| formula | space group | case | theory | remark | result | measured |
|---|---|---|---|---|---|---|
| Mg2SiTe4 | I-42m, #121 | neutral V_{Si} defect, 56-atom cell | r²SCAN | - | mean outward shift of the defect site's first shell of neighbours -0.271 Å; largest shift of a host atom 0.598 Å | - |
| CsO | Cmce | (110) surface, 13.3 Å film | HSE06 | - | mean distance to the nearest neighbour 2.164 Å; distance between the film's outermost nuclei 11.97 Å; shortest distance between two atoms 1.472 Å | - |
| BaSrTe2 | P4/mmm | (110) surface, 6.8 Å film | LDA | doubtful: it includes the strain energy of another functional's geometry | surface energy 0.36 J/m2 | - |
| Cu6Zn5Ge | P2/m, #10 | neutral N_{i} defect, 24-atom cell, from the pure elements | r2SCAN+SOC | doubtful: it includes the strain energy of another functional's geometry | defect formation energy 2.09 eV | - |
| Sr2Nb2O7 | C2/m | - | r²SCAN | - | volume 17.8 Å³/atom | Sr2Nb2O7 (Cmc21): volume 13.58 Å³/atom (diffraction) |
| Nb5Ge2Sb | I4/mcm, #140 | neutral V_{Nb} defect (4-fold site), 32-atom cell, from the pure elements | HSE06 | doubtful: it includes the strain energy of another functional's geometry | defect formation energy 1.88 eV | - |
| Ca2Cu4PtGe3 | C222 | Al substituting for Ge (4-fold site), 1 in 9 | r2SCAN+SOC | - | density of states within about 0.4 eV of the Fermi level 0.382 states/eV per atom | - |
| potassium tetrafluoroargentate(III) | I4/mcm, #140 | Hg_{Ag} defect, 1 in 4 | LDA | - | net spin moment of the cell 1 μB; largest spin moment on one atom 0.329 μB | - |
| (100)-oriented W4Mo4Cr surface | Fmmm, #69 | 8.8 Å film | r²SCAN | doubtful | density of states within about 0.2 eV of the Fermi level 0.783 states/eV per atom | - |
| CaY2Ru | P4/mmm, #123 | - | r2SCAN+rVV10 | - | energy of formation -0.22 eV/atom | - |
| (100)-oriented Nb4Au surface | C2/m, #12 | 20.2 Å film | HSEsol | - | theoretical band gap 0.00 eV | - |
| RbNaPb2As2 | Cm | - | PBEsol | - | lattice constant a 7.359 Å; lattice constant b 4.263 Å; lattice constant c 11.96 Å; density 5.954 g/cm³; mean distance to the nearest neighbour 2.924 Å; mean distance from As to its 3 nearest neighbours 2.814 Å | - |
| AgHg2GaSe4 | I-42m, #121 | - | HSE06 | - | hole mass (harmonic mean over directions) 0.182 m_e | - |
| NiAs-type AlAs | P63/mmc | V substituting for Al, 1 in 36 | r²SCAN | doubtful | density of states within about 0.4 eV of the Fermi level 0.230 states/eV per atom | - |
| BaRu2Ge2 | Fddd | (100) surface, 11.0 Å film | r2SCAN+SOC | - | density of states within about 0.2 eV of the Fermi level 0.574 states/eV per atom | - |
| (010)-oriented Ag2Cr2SiS6 surface | C2/m, #12 | 15.4 Å film | WC | not the ground state; doubtful: it includes the strain energy of another functional's geometry | surface energy 0.79 J/m2 | - |
| RbAgS3 | - | (001) surface slab, about 10 Å thick (on the ordered crystal's own axes) | r²SCAN | - | ionization energy 4.74 eV | - |
| HfTiMo2N4 | C2/m | (010) surface, 7.2 Å film | r²SCAN | - | surface energy 2.43 J/m2 | - |
| Sc2GeTe | R3m | (11-20) surface, 7.9 Å film | PBEsol | - | work function 4.02 eV | - |
| Lu2Ni2In | P4/mbm, #127 | - | PBEsol | - | volume 18.1 Å³/atom | - |
| Ca5Zn2Sb | Fmmm | neutral Zn vacancy (site 1 of 2), 32-atom cell | r2SCAN+SOC | - | density of states within about 0.4 eV of the Fermi level 0.788 states/eV per atom | - |
| Cr3Ge | Pm-3n, #223 | Ga_{Ge} defect, 25% Ga | r²SCAN | - | lattice constant a 4.548 Å; mean distance from the doped site to its 12 nearest neighbours 2.545 Å; change in volume per atom 0.109 % | - |
| Zn3Ta2O8 | C2/c, #15 | Bi_{Zn} defect (site 1 of 2), 1 in 6 | LDA | doubtful: it includes the strain energy of another functional's geometry | substitution energy 3.33 eV | - |
| Ti3B4 | C2/m, #12 | Ag_{Ti} defect (7-fold site), 1 in 15 | PET-OMAD-S (machine-learned potential) | - | substitution energy 3.37 eV | - |
| CoSn8 | P31m | neutral Sn interstitial, 27-atom cell, Co-rich | HSE06 | doubtful: it includes the strain energy of another functional's geometry | defect formation energy 0.07 eV | - |
| (100)-oriented LaIrZn surface | Pnma, #62 | 10.6 Å film | HSE06 | - | theoretical band gap 0.00 eV | - |
| Pt5SnSb | P4/mmm, #123 | Si_{Sb} defect, 1 in 4 | r²SCAN | - | density of states within about 0.4 eV of the Fermi level 0.319 states/eV per atom | - |
| Co2Pd3 | R-3m, #166 | - | PBEsol | - | density of states within about 0.4 eV of the Fermi level 1.217 states/eV per atom; spin polarisation near the Fermi level -40.68 %; largest spin moment on one atom 1.882 μB | - |
| (010)-oriented Ag2HgGeSSe3 surface | Cm, #8 | 8.3 Å film | WC | - | theoretical band gap 1.30 eV | - |
| nickel disulfide | - | (100) surface slab, about 9 Å thick | HSE06 | - | density of states within about 0.2 eV of the Fermi level 0.558 states/eV per atom | - |
| LiFeO3 | R-3 | - | HSE06 | - | theoretical widest gap near the Fermi level 2.559 eV; theoretical gap between filled and empty levels 2.559 eV; largest spin moment on one atom 2.758 μB | - |
| Rb2Mn3Se4 | Ibam, #72 | neutral Mn_{i} defect, 36-atom cell, from the pure elements | HSE06 | not the ground state; doubtful: it includes the strain energy of another functional's geometry | defect formation energy 1.74 eV | - |